compound	symmetry	system	measured	method	remark	result
orthorhombic FeCoB	Fmmm	-	-	revPBE	doubtful: it includes the strain energy of another functional's geometry	ΔE_f -0.26 eV/atom
rhombohedral BaTiF6	R-3	-	-	SCAN	doubtful: it relaxed to a cell whose proportions differ from the given one's by over 8%	ΔE_f -3.92 eV/atom
tetragonal WMoO6	P4mm	biaxially strained by +2% in the (001) plane, cell otherwise fixed	-	PET-OMAD-S (machine-learned potential)	-	strain energy 16.23 meV/atom; direction-averaged in-plane stress σ_ip (positive for tension) 9.036 GPa
cuprite Cu2O	-	(001)-plane biaxial strain: +1.5%	unstrained Cu2O (Pn-3m): density = 6.14 g/cm³ (298 K)	PBE	-	calculated density 5.921 g/cm³; avg. NN distance r_NN 1.868 Å; smallest first-neighbour distance of copper 1.868 Å; longest Cu–neighbour distance in the first coordination sphere 1.868 Å; lattice strain Δd/d_0 of the (001) planes -2.599 %
WSeTe	-	atomically thin sheet	-	PBEsol	-	avg. NN distance r_NN 2.591 Å; thickness between the outermost atoms 3.489 Å; cell parameter a 3.378 Å; mean W-site bond distance (CN = 6) 2.618 Å
orthorhombic NbW5	Cmmm	at a pressure of 12 GPa	-	PBEsol	-	atomic volume 15.3 Å³/atom
monoclinic WMoS2Se2	Pm	(001)-plane biaxial strain: -4.5%	WMoS2Se2 (alloy, P63/mmc): optical gap = 1.74 eV (nanostructure, UV-Vis absorbance)	HSE06@PBE	-	computed band gap 1.38 eV
monoclinic InCu7O4	C2/m	(001)-plane biaxial strain: -1%	-	PBEsol	without LO-TO splitting	highest Γ-point phonon frequency 660 1/cm
Ta2NbSi6	C222	-	-	PBEsol	-	total DOS at the Fermi energy 0.361 states/eV per atom
monoclinic TiPt2NiSi4	Pm	uniaxial [010] strain of +1.5%	-	PBE	-	atomic volume 14.9 Å³/atom
hexagonal Si2GeSn	P-6m2	biaxially strained by +2.4% in the (0001) plane, cell otherwise fixed	-	GFN1-xTB (tight binding)	-	strain energy 12.12 meV/atom; direction-averaged in-plane stress σ_ip (positive for tension) 3.052 GPa
Ti3Se5S	-	atomically thin sheet	-	r2SCAN	-	mean density of states in a window of roughly ±0.2 eV centred on E_F 0.176 states/eV per atom
orthorhombic InGaAsSb	Pmm2	(001)-plane biaxial strain: -0.75%	-	PET-OMAD-S (machine-learned potential)	without LO-TO splitting	highest Γ-point phonon frequency 221 1/cm
layered perovskite Sr2MoO4	I4/mmm	-	-	WC	-	mean density of states in a window of roughly ±0.2 eV centred on E_F 0.355 states/eV per atom
monoclinic Fe2GaN	P2_1	-	-	PBEsol	-	cell parameter a 4.361 Å; lattice parameter b 4.653 Å; unit-cell parameter c 4.390 Å; calculated density 7.818 g/cm³; avg. NN distance r_NN 1.942 Å; β angle of the conventional unit cell 111.2 °
tetragonal Pt3Ag2Cu7	P-4m2	-	-	EAM (force field)	-	K_0 135 GPa
monoclinic Ta2NbWS8	P2/m	-	-	PBE	-	computed band gap 0.00 eV
tetragonal Ba2SrTi3O9	P4/mmm	-	-	rigid-ion Morse (force field)	-	atomic volume 12.6 Å³/atom
cubic K2VSbO6	Fm-3m	at a pressure of 9 GPa	-	PBE	-	atomic volume 11.5 Å³/atom
monoclinic Ga6AsSb5	Cm	(001)-plane biaxial strain: -1%	-	PET-MAD-S 1.6 (machine-learned potential)	-	atomic volume 27.4 Å³/atom
rhombohedral TaRu	R-3m	-	TaRu (P4/mmm): volume = 15.79 Å³/atom (diffraction)	PET-OMAD-S (machine-learned potential)	-	atomic volume 15.8 Å³/atom
monoclinic Hg2Zn2SeTe3	Pm	-	-	Stillinger-Weber (force field)	without LO-TO splitting	highest Γ-point phonon frequency 294 1/cm
Li3Co2AuO6	C2/m	-	-	PBEsol	doubtful	mean density of states in a window of roughly ±0.4 eV centred on E_F 0.501 states/eV per atom
hexagonal HgTe	P6_3/mmc	-	HgTe (F-43m): volume = 34.01 Å³/atom (diffraction)	r2SCAN+rVV10	-	atomic volume 28.4 Å³/atom
tetragonal GeSc2Te4	I-4m2	-	-	MACE-MPA-0 (machine-learned potential)	-	atomic volume 29.6 Å³/atom
PbSiC2	P3m1	-	-	rSCAN	-	atomic volume 14.1 Å³/atom
orthorhombic HFeO2	Pmn2_1	-	-	PBE	-	computed band gap 0.00 eV
tetragonal Fe2Co3Ni2	I4mm	uniaxial [110] strain of +3.6%	-	PBE	-	atomic volume 11.2 Å³/atom
rhombohedral Sc3AlO6	R3	-	-	LDA	doubtful: it includes the strain energy of another functional's geometry	ΔE_f -3.73 eV/atom
trigonal Hf2NbC2N	P3m1	-	-	PBE	-	atomic volume 11.9 Å³/atom
Pd2In3	P-3m1	-	formation enthalpy = -285 kJ/mol (at 300 K, by direct drop calorimetry)	PBEsol	doubtful: it includes the strain energy of another functional's geometry	ΔE_f -0.49 eV/atom
monoclinic InAl5P6	Cm	-	-	GFN1-xTB (tight binding)	-	Debye characteristic temperature from elastic data 414.4 K